Computed values

orthorhombic BiO4Sr2 (Pbam, No. 55); r²SCAN; shear modulus 48 GPa; Young modulus 124 GPa
layered Li2O7Ti3; r2SCAN+rVV10; shear modulus 59 GPa; Young modulus 149 GPa
cubic Ba (Im-3m, No. 229); r2SCAN+rVV10; shear modulus 6 GPa; Young modulus 15 GPa [experiment: shear modulus = 4.8 GPa (bcc (A2), 298 K), Young's modulus = 12.9 GPa (bcc)]
monoclinic Nb2Ta2Ti (C2/m, No. 12); PBEsol; shear modulus 43 GPa; Young modulus 119 GPa
cubic SiV3; PBEsol; shear modulus 50 GPa; Young modulus 139 GPa [experiment: Young's modulus = 213 GPa (ultrasonic)]
orthorhombic Cd3O4Sr (Cmmm, No. 65); r²SCAN; shear modulus 53 GPa; Young modulus 139 GPa
cubic As3Pd (Im-3, No. 204); r²SCAN; shear modulus 39 GPa; Young modulus 103 GPa
rhombohedral Ta5W2 (R-3m, No. 166); r²SCAN; shear modulus 80 GPa; Young modulus 214 GPa